Formula  Space group  System  Theory  Remark  Result  measured
CsCl-type TiIr  -  -  DFT (r2SCAN)  -  electronic DOS in a window of about ±0.2 eV centered on the Fermi energy 1.655 states/eV per atom; relative energy E_rel (reference: Cmmm structure) 125.6 meV per atom  -
ZnPb2SnTe4  P2/m  -  hybrid DFT (HSE06)  -  electronic DOS in a window of about ±0.2 eV centered on the Fermi energy 0.062 states/eV per atom  -
scandium gallium aluminum nitride ScGaAl2N4  Cm  uniaxial strain ε = -2% along [001]  HSE06+BSE  -  n at 589 nm including e–h interaction 2.425  -
Cu2CdSiSe2Te2  Fmm2  -  PET-MAD-S 1.6+D3(BJ) (machine-learned potential)  -  ΔHf -0.3 eV per atom  -
HfZrTiTe3S3  P1  -  r²SCAN+rVV10  -  electronic DOS in a window of about ±0.4 eV centered on the Fermi energy 0.202 states/eV per atom  -
GdPdZn2Al  Imm2  -  DFT (r2SCAN)  -  electronic DOS in a window of about ±0.2 eV centered on the Fermi energy 0.522 states/eV per atom; spin polarization near EF 0.62 %; isotropic shear modulus μ (Hill approximation) 25.73 GPa; E_Hill 70.70 GPa; largest atomic spin magnetic moment 7.146 μ_B; isotropic Poisson ratio (VRH) 0.374  -
intermetallic ZrSnPt6  Fm-3m  -  TM  -  ΔHf -0.7 eV per atom  -
cubic BaZrO3  -  -  SG4  -  softest optical mode frequency at q = 0 (negative if unstable) 89.02 cm^-1; average ε∞ 4.938; n_avg (long-wavelength limit, mean over directions) 2.222; refractive index difference ne − no 0.000  electronic permittivity 4
intermetallic ZrCu2Ga  Fm-3m  -  PET-OMAD-S (machine-learned potential)  -  softest optical mode frequency at q = 0 (negative if unstable) 134.5 cm^-1  -
intermetallic MgY2Cu  P4/mmm  -  DFT (LDA)  -  mean atomic volume 22 A^3/atom  -
mercury cadmium zinc telluride Hg2CdZnTe4  I-4  -  mTASK  -  CBM effective mass 0.07 m_0  -
ordered Sn0.125Ge0.875  R3  -  WC  doubtful: it includes the strain energy of another functional's geometry  ΔHf 0.1 eV per atom  -
intermetallic Zr4CdGa  I422  -  hybrid DFT (HSE06)  -  electronic DOS in a window of about ±0.4 eV centered on the Fermi energy 0.774 states/eV per atom; largest normal-mode wavenumber at the simulation cell's Brillouin-zone center 266.8 cm^-1  -
sodium lithium selenide NaLiSe  P4/nmm  -  PBEsol+SOC  -  hole effective mass (harmonic mean over directions) 0.549 m_0  -
intermetallic La2YMg  Pmmm  -  DFT-PBEsol  -  isotropic Poisson ratio (VRH) 0.270; longitudinal acoustic velocity (polycrystalline average) 3.321 km s⁻¹; transverse acoustic velocity vT in polycrystalline form 1.865 km s⁻¹; θD from the mean sound velocity 196.2 K  -
CsK2Au3Br6  C2/m  -  DFT (r2SCAN)  -  mean atomic volume 48 A^3/atom  -
Sn5Ge4Pb3  P3m1  -  DFT-PBEsol  -  softest optical mode frequency at q = 0 (negative if unstable) 17.89 cm^-1  -
BC8 Si  -  -  DFT (r2SCAN)  metallic, and in good metals electrons carry most of the heat; the lattice part leaves out scattering by electrons, so may be too high  softest optical mode frequency at q = 0 (negative if unstable) 175.0 cm^-1; mean κ_lat (T = 300 K) 36.23 W/(m K); isotopically pure lattice thermal conductivity κ_pure at room temperature, averaged over x, y and z 37.43 W/(m K)  thermal conductivity 20 W/(m K) (polycrystal, 300 K, measured total)
W2Co  I4/mcm  -  DFT (LDA)  -  electronic DOS in a window of about ±0.2 eV centered on the Fermi energy 0.872 states/eV per atom  -
Ti6Mn3TlSn2  Cmmm  -  DFT (r2SCAN)  without LO-TO splitting  ω_max(Γ) 301 cm^-1  -
magnesium platinum palladium silicide MgPtPdSi  F-43m  -  HSEsol  -  softest optical mode frequency at q = 0 (negative if unstable) 95.00 cm^-1  -
CaInGaTe2S2  P1  -  PBE0  -  computed minimum direct band gap 3.576 eV  -
chalcopyrite AgTlSe2  I-42d  -2.25% biaxial strain in the (100) plane, other dimensions held  DFT-PBEsol  -  computed VBM–CBM gap 0.0 eV  unstrained AgTlSe2 (phase not stated): band gap 0.72 eV
ordered Ti0.75Zr0.25C  P-6m2  at the lattice parameters of Hf3ZrC4  WC  -  electronic DOS in a window of about ±0.2 eV centered on the Fermi energy 0.221 states/eV per atom  -